As measured, Sn2OF2 (C2/m) has a volume of 18.87 Å³/atom (diffraction). At the SevenNet-l3i5 (machine-learned potential) level, Sn2OF2 (P42/nmc) shows a cell volume per atom of 18.1 Å³ per atom. At the v2-sregTM level, Ta2Cr (I4/mmm, #139) (under uniaxial strain of +0.5% in the [110] direction) shows a calculated energy band gap of 0.00 eV.